{"compound": "orthorhombic niobium tungsten molybdenum selenide Nb₂WMoSe₈", "space_group": "Pmm2, no. 25", "system": "biaxially strained by +0.5% in the (010) plane", "method": "GFN1-xTB (tight binding)", "calculated band gap [eV]": 0.00}
{"compound": "Ga2AlN3", "space_group": "I-4m2", "method": "HSE06@PBE", "calculated Eg (direct) [eV]": 3.527, "observed": "Ga2AlN3 (alloy, P63mc): band gap = 4.09 eV (film, photoluminescence peak)"}
{"compound": "tetragonal scandium zinc gold carbide ScZnAuC₂", "space_group": "P4̄m2, no. 115", "method": "PBE", "density [g cm⁻³]": 7.206, "⟨dNN⟩ [Å]": 2.264, "lattice parameter a [Å]": 3.908, "c-axis length [Å]": 4.999, "mean Au-site bond distance (CN = 6) [Å]": 2.451}
{"compound": "zinc telluride ZnTe", "method": "PBE", "bulk elastic modulus [GPa]": 43, "observed": "bulk modulus = 50 GPa"}
{"compound": "orthorhombic FeSSe", "space_group": "Pmn2₁, no. 31", "system": "biaxially strained by -1.2% in the (100) plane", "method": "PBEsol", "calculated band gap [eV]": 0.65}
{"compound": "monoclinic ordered Ge₀.₇₅Si₀.₂₅O₂", "space_group": "C2, no. 5", "system": "+3% [100] uniaxial strain", "method": "PBE", "lattice parameter a [Å]": 7.420, "b-axis lattice constant [Å]": 7.138, "c-axis length [Å]": 7.172, "density [g cm⁻³]": 3.270, "⟨dNN⟩ [Å]": 1.709, "minimum first-shell distance around O [Å]": 1.635}
{"compound": "WTiO4", "space_group": "Cmmm", "system": "-1.2% uniaxial strain along [001]", "method": "PBE", "lattice parameter a [Å]": 6.709, "b-axis lattice constant [Å]": 6.952, "c-axis length [Å]": 2.840, "density [g cm⁻³]": 7.414, "⟨dNN⟩ [Å]": 1.991, "minimum first-shell distance around O [Å]": 1.972}
{"compound": "Ti5V2C2N5", "space_group": "R3m", "system": "+3% biaxial strain in the (0001) plane", "method": "PET-OMAD-S (machine-learned potential)", "E_strain [meV atom⁻¹]": 24.77, "average in-plane normal stress (+ tensile, − compressive) [GPa]": 13.83}